First-principles data

[r2SCAN+rVV10] Cd4GeSe6 in Cc: V/N = 26.4 Å³/atom [measured: volume 26.27 Å³/atom (293 K, diffraction)]
[r2SCAN+rVV10] Zn3TeS2 in Cmc21: V/N = 22.0 Å³/atom
[r2SCAN] HfSi in Cmcm: V/N = 16.9 Å³/atom [measured: HfSi (Pnma): volume 16.97 Å³/atom (diffraction)]
[r2SCAN] CaGd2O4 in Pnma: V/N = 14.2 Å³/atom
[r2SCAN+U] Ca12Fe8Zr8SnSi3O48 in I-4: V/N = 12.8 Å³/atom
[r2SCAN+U] GaV3O8 in Cm: V/N = 11.4 Å³/atom
[r2SCAN] Sr4BiV6WO22 in P1: V/N = 13.9 Å³/atom
[r2SCAN] Ag4SiSe4 in I-4: V/N = 22.4 Å³/atom
[r2SCAN+rVV10] CrTeCl in Pmmn: V/N = 24.4 Å³/atom
[r2SCAN] Cu16Cd8TiSn7Te32 in I-42m: V/N = 30.1 Å³/atom
[rev-vdW-DF2] MgAl2Te4 in R-3m: V/N = 31.2 Å³/atom
[r2SCAN] CsGdZnTe3 in Cmcm: V/N = 37.4 Å³/atom [measured: volume 35.98 Å³/atom (153 K, diffraction)]
[r2SCAN] RhAsSe in P213: V/N = 17.7 Å³/atom
[r2SCAN] CaB4 in P4/mbm: V/N = 10.4 Å³/atom
[r2SCAN] MgTi11B24 in R-3m: V/N = 8.6 Å³/atom
[HSE06] Mg2C in Fm-3m: V/N = 13.2 Å³/atom
[r2SCAN] LaNiCd in P-62m: V/N = 22.0 Å³/atom
[PBEsol] RuNb7Si8O32 in I-42m: V/N = 10.6 Å³/atom
[HSEsol] Bi3GeS6 in R-3: V/N = 25.2 Å³/atom
[r2SCAN] CaCuAs2O7 in P21/c: V/N = 12.9 Å³/atom [measured: volume 12.97 Å³/atom (diffraction)]
[r2SCAN] Y6Bi17VO36 in P1, nonmagnetic calculation: V/N = 16.8 Å³/atom
[r2SCAN0] Zn8HfTi7F48 in R-3: V/N = 13.3 Å³/atom
[r2SCAN] Ruddlesden-Popper Ba2SnO4: V/N = 16.6 Å³/atom [measured: volume 16.17 Å³/atom (diffraction)]
[revTPSS] Ta3Cr8Al in P3m1: V/N = 13.2 Å³/atom